First-principles data

Zr2SnBaO6 (Pmm2, No. 25), ε_biax = -0.5% in the (001) plane by PET-MAD-S 1.6 (machine-learned potential) -> volume 14.7 Å³/atom
TiSi3O8 (C2/m, No. 12) by rigid-ion Morse (force field) -> volume 8.9 Å³/atom
InTe (Fm-3m) by PBE+D3 -> volume 30.4 Å³/atom; vs lab value: volume = 29.22 Å³/atom (diffraction)
niobium monophosphide (NbP) (I41md, No. 109), -1% [001] uniaxial strain by PBEsol -> volume 15.5 Å³/atom
Tl2ZnTiS4 (C2/m) by MACE-MPA-0 (machine-learned potential) -> volume 22.7 Å³/atom
NiPdGe2 (Pmn21, No. 31), +2% [010] uniaxial strain by PBE -> volume 15.3 Å³/atom
wurtzite SiGe (P63mc) by GFN1-xTB (tight binding) -> volume 23.2 Å³/atom
Al2GaN3 (Cm, No. 8) by PET-OMat-S (machine-learned potential) -> volume 11.0 Å³/atom
Ga2ScBN4 (Pm) by SevenNet-l3i5 (machine-learned potential) -> volume 10.9 Å³/atom
Sn3HfS8 (P-4m2, No. 115), at 4.5 GPa by PBE+D3(BJ) -> volume 20.7 Å³/atom
Ge2CO2 (I-4m2, No. 119), ε_biax = -2% in the (001) plane by PBE+D3 -> volume 12.2 Å³/atom
MnP-type nickel monosilicide, ε_biax = +2% in the (001) plane by PBEsol -> volume 12.1 Å³/atom; vs lab value: unstrained NiSi (Pnma): volume = 12.15 Å³/atom (diffraction)
Na2Si2O5 (P4/mmm), -0.5% biaxial strain in the (100) plane by MACE-MPA-0+D3(BJ) (machine-learned potential) -> volume 9.6 Å³/atom; vs lab value: unstrained Na2Si2O5 (P21/c): volume = 12.80 Å³/atom (diffraction)
PdNaCsI2Br4 (I-4m2, No. 119) by r²SCAN+D3(BJ)-ATM -> volume 33.9 Å³/atom
phenacite-type trigermanium tetranitride, ε_biax = +1% in the (0001) plane by PET-OMat-S (machine-learned potential) -> volume 12.9 Å³/atom
IrSn2 (Fm-3m), at 1 GPa by PET-OMat-S (machine-learned potential) -> volume 22.0 Å³/atom; vs lab value: IrSn2 (Fm-3m) at ambient pressure: volume = 21.22 Å³/atom (diffraction)
AlScLa2O6 (R-3, No. 148) by SevenNet-l3i5 (machine-learned potential) -> volume 12.3 Å³/atom
In7P6As (Imm2, No. 44), -0.5% [001] uniaxial strain by GFN1-xTB (tight binding) -> volume 26.8 Å³/atom
AlBP2 (C2/m, No. 12), +2% [010] uniaxial strain by rev-vdW-DF2 -> volume 15.3 Å³/atom
CdPbS2 (P3m1, No. 156), at 0.5 GPa by PBE -> volume 30.3 Å³/atom
ScLaCuO4 (I4mm, No. 107) by PBEsol -> volume 11.9 Å³/atom
Ni3Ru2Si10 (I4/mmm, No. 139) by LDA -> volume 13.5 Å³/atom
high quartz (silicon(IV) oxide), ε_biax = -1.5% in the (0001) plane by BKS (force field) -> volume 13.7 Å³/atom; vs lab value: unstrained SiO2 (P6222): volume = 13.23 Å³/atom (diffraction)
MoReS3Se (P3m1), +1% biaxial strain in the (0001) plane by PBE+D3(BJ) -> volume 17.7 Å³/atom